Computed values

Crystal	Space group	System	expt.	Method	Remark	Highest optical phonon frequency at Γ [1/cm]
PtHf₂S₆	P-3m1, #164	+2% [11-20] uniaxial strain, lateral dimensions fixed	-	HSE06+D3	without LO-TO splitting	349
α-NiS	P63/mmc	-	NiS (R3m): highest zone-centre phonon 370 cm⁻¹ (Raman)	PET-OMat-S (machine-learned potential)	without LO-TO splitting	244